DFT results

## chalcopyrite silver selenogallate (I-42d), element: Se
a learned potential, harmonic, on a structure that the potential relaxed and DFT didn't results
frequency of the softest zone-centre optic mode with a machine-learning interatomic potential (negative when imaginary): 24 cm-1
maximum phonon frequency at Γ from a machine-learned interatomic potential (no NAC): 253 cm-1
lowest phonon frequency at cell-doubling wavevectors from a machine-learning potential (negative if imaginary): 25 cm-1
most negative phonon frequency (MLIP, 0 if no imaginary modes): 0 cm-1
highest phonon frequency from a machine-learned interatomic potential: 282 cm-1
average phonon frequency from a machine-learning interatomic potential: 145 cm-1
experiment: highest zone-centre phonon = 252.1 cm⁻¹ (polarised infrared spectroscopy)

## Sn3Ca5O (I4/mcm), (111) slab
r2SCAN results
γ_surf: 0.70 J m⁻²

## InAsSe (Pbam)
HSE06 results
net magnetization: 0.00 Bohr magnetons per atom

## RhScSi2 (Pnma)
r2SCAN results
ρ(300 K) for 8 nm × 8 nm wire (r2SCAN, SOC-corrected where applicable): 40.3 μΩ·cm
electron Drude lifetime τD at T = 300 K from r2SCAN, with spin–orbit correction if any: 18.4 fs
phonon-limited resistivity at 77 K from the Ziman formula (r2SCAN, including any spin-orbit correction): 4.29 μΩ·cm
ωp (r2SCAN + SOC correction, if any): 2.54 eV
temperature coefficient of the phonon-limited resistivity at 300 K: 0.395 % per K
maximum-to-minimum directional resistivity ratio from r2SCAN with any spin-orbit coupling correction: 6.29

## GaYN2 (Pmc2_1), (130) slab
r2SCAN results
γ_surf: 1.30 J m⁻²

## SnP2Se6 (R3)
TASK results
calculated energy difference ΔEg between the smallest direct and fundamental band gaps in TASK: 0.14 eV

## Zn3Ag2Ba (P6/mmm)
r2SCAN results
phonon-limited resistivity at 300 K along the most conductive direction (r2SCAN): 20.15 μΩ·cm
resistivity anisotropy ρ_max/ρ_min (r2SCAN): 2.53
electrical resistivity due to phonon scattering at 77 K, calculated with Ziman's formula and the r2SCAN functional: 7.65 μΩ·cm
phonon-limited (1/ρ)(dρ/dT) at T = 300 K from r2SCAN: 0.340 % per K
Drude scattering time τ at 300 K: 4.7 fs
unscreened plasma frequency ωp from the r²SCAN functional: 5.55 eV

## stannite CdAg2GeSe4
r²SCAN+rVV10 results
enthalpy of formation: -0.34 eV/atom

## CuIn5S8 (F-43m), (110) surface
r2SCAN results
γ_surf: 0.46 J m⁻²

## Be2ZnTe3 (Cc)
perturbation theory (r²SCAN) results
ε∞ (AMSET input): 7.2

## InAlB2O6 (R-3)
r2SCAN results
mass density: 4.73 g/cm³
energy above the convex hull of competing phases: -7 meV per atom
cohesive energy Ec: 6.15 eV/atom

## Ge3SiO8 (P3_221)
HSE06 results
calculated energy gap: 5.85 eV